First-principles data

| Crystal | Space group | Case | Functional | Result | lab value |
|---|---|---|---|---|---|
| In3LuMgTl3 | #115 | - | DFT (r2SCAN) | electronic density of states near the Fermi level (within about 0.2 eV) 0.476 states/eV per atom | - |
| B2 AlCo | #221 | - | DFT (r2SCAN) | electronic density of states near the Fermi level (within about 0.2 eV) 0.347 states/eV per atom | - |
| MoSe2Te2Ti | #156 | in the unit cell of WMoSe2Te2 | r2SCAN+rVV10 | electronic density of states near the Fermi level (within about 0.2 eV) 0.282 states/eV per atom | - |
| Hf2MnNi | #123 | in the unit cell of Hf2RuNi | AM05 | electronic density of states near the Fermi level (within about 0.2 eV) 0.767 states/eV per atom; Fermi-surface average of vF 3.448 10⁵ m/s | - |
| AgB2C2Li | #164 | - | DFT (r2SCAN) | electronic density of states near the Fermi level (within about 0.2 eV) 0.054 states/eV per atom | - |
| C2Li2Pt | #164 | -0.5% strain applied along the [11-20] axis | DFT (PBE) | electronic density of states near the Fermi level (within about 0.2 eV) 0.022 states/eV per atom; total energy per atom referenced to zero strain 0.047 meV per atom; axial stress under uniaxial loading (tensile positive) -0.137 GPa | - |
| half-Heusler NiMnSb | F-43m | -1.2% uniaxial strain along [001] | DFT (PBE) | electronic density of states near the Fermi level (within about 0.2 eV) 0.252 states/eV per atom; Fermi-surface average of vF 7.916 10⁵ m/s; spin polarisation of the electronic states near the Fermi level 94.83 %; highest spin moment of any atom 3.682 Bohr magnetons; total energy per atom referenced to zero strain 0.892 meV per atom; axial stress under uniaxial loading (tensile positive) -1.388 GPa | unstrained NiMnSb (F-43m): ordered moment = 3.85 μB (for Mn, XMCD sum rules) |
| TaMg | Pm-3m | - | DFT (r2SCAN) | electronic density of states near the Fermi level (within about 0.2 eV) 0.788 states/eV per atom | - |